Compound	Symmetry	Case	Theory	Remark	Result	lab value
hexagonal Cs$_2$TiGe$_3$O$_9$	P6$_3$/m, hexagonal	point defect $\mathrm{V_{Ge}}$[0], supercell size: 30 atoms	HSE06 hybrid DFT	doubtful	calculated widest gap near the Fermi level 1.493 eV	-
wurtzite ZnTe	P6$_3$mc, hexagonal	-	HSE06@PBE	-	calculated band gap 2.42 eV	ZnTe (P63mc): band gap 2.3 eV (nanostructure, micro-photoluminescence of single nanowires at room temperature)